Computed values

Lu2ZrO5, (001) film, about 11 Å thick (on the ordered crystal's own axes) by HSE06 hybrid DFT -> calculated bandgap 4.50 eV
Br1 Mo3 S3 in No. 148, neutral point defect Br_Mo, supercell size: 28 atoms, reference: pure elements by MS0 (remark: doubtful: it includes the strain energy of another functional's geometry) -> ΔEf 4.68 eV
Cr1 Ta1 Ti2 W4 in No. 12 by r2SCAN meta-GGA -> electronic density of states near the Fermi level (within about 0.4 eV) 1.043 states/eV per atom
Ba1 Pt4 Si4 in No. 87, (1 0 0)-oriented surface, slab thickness = 4.2 Å by r²SCAN+SOC -> work function 4.57 eV
Mn1 N2 Sc6 Zn1 in No. 155 by WC -> calculated bandgap 0.00 eV
GaBiTe2 in R-3m, (10-10) surface, 7.6 Å film by r2SCAN meta-GGA -> mean nearest-neighbor separation 2.935 Å, z_max − z_min of the slab's atomic positions 7.322 Å, minimum nearest-neighbour distance 2.834 Å
Cr1 Ti1 V2 in No. 123, (1 1 0)-oriented surface, slab thickness = 6.2 Å by r2SCAN meta-GGA -> electronic density of states near the Fermi level (within about 0.2 eV) 1.152 states/eV per atom
InAl2P2As in P63mc by PET-OMat-S (machine-learned potential) -> atomic volume 23.5 Å^3/atom
B1 O2 Se1 Y1 in No. 36 by HSE06 hybrid DFT -> calculated largest eigenvalue gap in the neighborhood of the Fermi level 3.308 eV, calculated HOMO-LUMO gap 3.308 eV; vs observed: band gap 3.45 eV (optical)
Br1 Po1 Rh1, neutral point defect V_Po in a sheet, 36-atom supercell by HISS (remark: doubtful) -> ionization energy 5.42 eV
Se1 Te1 in No. 19, (0 1 0)-oriented surface, slab thickness = 13.1 Å by DFT (PBEsol) -> surface energy γ 0.18 J m-2
Co1 Hf1 Si1 in No. 129, point defect Cu_Co, 1 in every 8 substituted by TM -> electronic density of states near the Fermi level (within about 0.4 eV) 0.619 states/eV per atom
ZrO2, (110) film, about 7 Å thick by DFT (PBEsol) -> calculated bandgap 3.24 eV
Ca4 Fe1 O5 in No. 87 by PBEsol+U (remark: doubtful: the run may have ended in a false, metastable or unconverged electronic or spin state) -> electronic density of states near the Fermi level (within about 0.2 eV) 0.361 states/eV per atom, electron spin polarization in an energy window around EF -100 %
C15 NbCr2 in No. 227, point defect Ta_Cr, 1 in every 16 substituted by r2SCAN meta-GGA -> substitution energy E_sub 0.09 eV
Al1 Pt1 Y2 in No. 123, (1 1 0)-oriented surface, slab thickness = 10.0 Å by DFT (PBEsol) -> electronic density of states near the Fermi level (within about 0.2 eV) 0.629 states/eV per atom
Al1 Nb6 Sn1 in No. 200 by LAK (remark: doubtful: the cell and its end members may not have kept one structure) -> mixing energy relative to Nb3Al and Nb3Sn in the Pm-3n structure 11.13 meV per atom
Br3 Cs4 I9 Pb4 in No. 6 by DFT (PBEsol) -> atomic volume 42.2 Å^3/atom
W6Mo in Fmmm by GFN1-xTB (tight binding) -> GH 123.8 GPa, Young's modulus E in the Hill approximation 317.5 GPa, Poisson's ratio from the Hill-averaged bulk and shear moduli 0.282
Al2 In1 Ni3 in No. 123, (1 1 0)-oriented surface, slab thickness = 4.1 Å by r²SCAN+rVV10 -> work function 4.73 eV
SrMg5S6 in C2/m by r2SCAN meta-GGA -> atomic volume 19.2 Å^3/atom
Sc4PdAg3 in P4/mmm by HSE03 -> calculated bandgap 0.00 eV
Al3 Cu1 La3 Pd2 in No. 189, (10-10)-oriented surface, slab thickness = 6.3 Å by MACE-MPA-0 (machine-learned potential) -> surface energy γ 0.95 J m-2
N3 Zr4 in No. 65 by vdW-DF-C09 -> calculated bandgap 0.00 eV